Mn₆AlGe (P6̄m2); HSE06 (remark: not the ground state); volume: 17 Å³/atom
alpha-SnSe; r²SCAN+rVV10; volume: 27 Å³/atom; vs experiment: SnSe (Fm-3m): volume = 27.27 Å³/atom (diffraction)
Rb2SiSb2 (Ibam); PBEsol; volume: 38 Å³/atom
AsSb5 (Cm); rev-vdW-DF2; volume: 31 Å³/atom
SbSe₂ (C2/m), +1% biaxial strain in the (001) plane; HSE06+D3; volume: 29 Å³/atom
C₁₀H₉BrClNO₂ (P2₁); HSE06+D3; volume: 11 Å³/atom; vs experiment: volume = 10.69 Å³/atom (110 K, diffraction)
Ta₃Ti₂W₃ (Immm), +0.8% uniaxial strain along [001]; EAM (force field); volume: 17 Å³/atom
Cd₅S₄Se (R3m); Stillinger-Weber (force field); volume: 25 Å³/atom
MgAu₅P (P4/mmm); PBEsol; volume: 17 Å³/atom
chalcopyrite CdSnAs₂ (I4̄2d), +1.5% biaxial strain in the (110) plane; r2SCAN; volume: 29 Å³/atom
MgSiO₃ post-perovskite (Cmcm), -1.2% uniaxial strain along [100]; CHGNet 0.3.0 (machine-learned potential); volume: 8 Å³/atom; vs experiment: unstrained MgSiO3 (Pbca): volume = 10.40 Å³/atom (diffraction)
CaCu₄As₂ (R3̄m); PBEsol; volume: 16 Å³/atom
Bi2CuAgO4 (P-6m2); PBEsol; volume: 18 Å³/atom
BaSrRhH₅ (Imm2); vdW-DF-cx; volume: 15 Å³/atom
TaNbW₂Co₈ (P3m1), -3% uniaxial strain along [1-100]; PET-OMat-S (machine-learned potential); volume: 12 Å³/atom
In4CSeS (Imma); PBEsol; volume: 23 Å³/atom
CaAgBi (P63mc), at 4 GPa; HSE06; volume: 25 Å³/atom
YLuAl₂O₆ (P3̄m1), -1% uniaxial strain along [1-100]; PET-MAD-S 1.6 (machine-learned potential); volume: 11 Å³/atom
IrRh₂Pt₁₂ (I4/m), at 20 GPa; OFR2; volume: 14 Å³/atom
CaCu2O3 (Pmmn), +3% uniaxial strain along [100]; SG4; volume: 12 Å³/atom
MoRu (R3̄m); r2SCAN; volume: 15 Å³/atom
Mg₂AuAlTe₄ (I4̄2m); optPBE-vdW; volume: 33 Å³/atom
InSbS2 (R3m); LDA; volume: 24 Å³/atom
LiYbAg₂P₂ (P3̄m1); LDA; volume: 16 Å³/atom
C40 TiSi₂ (P6₂22), +1.5% uniaxial strain along [1-100]; HSE06; volume: 14 Å³/atom; vs experiment: unstrained TiSi2 (Fddd): volume = 14.14 Å³/atom (diffraction)
SrSiOSe2 (P212121); r2SCAN; volume: 24 Å³/atom
BeCu₂PbSe₄ (Fmm2); PBEsol; volume: 22 Å³/atom
CuAl2SbSe2 (I-4m2); PBEsol; volume: 24 Å³/atom
La₄Te₃ (R3̄m); HSE06; volume: 36 Å³/atom
HfOI₂ (R3m), at 0.5 GPa; r²SCAN+D3(BJ); volume: 23 Å³/atom
TiIrCuIn (F-43m); WC; volume: 15 Å³/atom
CsLaOTe (R3m); PBEsol; volume: 29 Å³/atom